La₄Rh₇Bi₆ in Im3̄m, #229; DFT (r2SCAN); bulk modulus: 104 GPa
CaFeP₄O₁₂ in C2/c, #15; r²SCAN+U; bulk modulus: 53 GPa
Zn(AsF₆)F in Imma, #74; DFT (r2SCAN); bulk modulus: 18 GPa
BaGd₂S₄ in Pnma, #62; r²SCAN+rVV10; bulk modulus: 61 GPa
Nb₂Rh₂InBi in I4̄2d, #122; DFT (r2SCAN); bulk modulus: 157 GPa
Ba₂PdPt₃Ge₄ in P4̄m2, #115; DFT (r2SCAN); bulk modulus: 92 GPa
YAl₃C₃ in P6₃/mmc, #194; DFT (r2SCAN); bulk modulus: 168 GPa
Nd₂ReC₂ in Pnma, #62; DFT (r2SCAN); bulk modulus: 114 GPa
delta-YH2 in Fm-3m; DFT (r2SCAN); bulk modulus: 85 GPa; vs expt.: bulk modulus 85.34 GPa (polycrystal, resonant ultrasound spectroscopy)
HfOS in P2₁3, #198; DFT (r2SCAN); bulk modulus: 151 GPa
Ta₂CTe₂ in R3̄m, #166; r²SCAN+rVV10; bulk modulus: 60 GPa
Ta₂TeSe₈ in I422, #97; r²SCAN+rVV10; bulk modulus: 30 GPa
Ca₃RhGa₃Ge₂ in P6̄2m, #189; DFT (r2SCAN); bulk modulus: 70 GPa
Ba₅LaTe₆ in C2/m, #12; r²SCAN+rVV10; bulk modulus: 36 GPa
Mg₂NiCu in Fm3̄m, #225; DFT (r2SCAN); bulk modulus: 87 GPa
ordered Ga₀.₈Al₀.₂ in P4/mmm, #123; DFT (r2SCAN); bulk modulus: 60 GPa
Mg₃Cu₇Zn₂ in R3̄m, #166; DFT (r2SCAN); bulk modulus: 105 GPa
double perovskite Sr₂SmSbO₆; DFT (r2SCAN); bulk modulus: 141 GPa
Fe₂Sc₂O₇ in Fd3̄m, #227; r²SCAN+U; bulk modulus: 205 GPa
Y3Rh2Pd in P4/mmm; DFT (r2SCAN); bulk modulus: 109 GPa
AgCo₃Pd₂Se₈ in R3m, #160; DFT (r2SCAN); bulk modulus: 95 GPa
NaBH4 in P42/nmc; DFT (r2SCAN); bulk modulus: 22 GPa; vs expt.: bulk modulus 22.2 GPa (tetragonal)
La2Pd4Ga3Sn in P-4m2; DFT (r2SCAN); bulk modulus: 105 GPa
V₄O₃F₉ in P1, #1; r²SCAN+U; bulk modulus: 30 GPa
IrSbSe in Pca2₁, #29; DFT (r2SCAN); bulk modulus: 142 GPa
CaMnP4O12 in C2/c; r²SCAN+U; bulk modulus: 50 GPa
BaCo₂O₄ in Pmmn, #59; r²SCAN+U; bulk modulus: 149 GPa
NiNb₄S₈ in P6₃/mmc, #194; DFT (r2SCAN); bulk modulus: 80 GPa
ordered AlSb₀.₅P₀.₅ in I4̄2d, #122; r²SCAN+rVV10; bulk modulus: 72 GPa
Ag₂NiFeF₇ in Imma, #74; r²SCAN+U; bulk modulus: 85 GPa
Sr₃Ge₂P₄ in P2₁/c, #14; r²SCAN+rVV10; bulk modulus: 55 GPa
TaV₅Mn₆ in Cmmm, #65; DFT (r2SCAN); bulk modulus: 92 GPa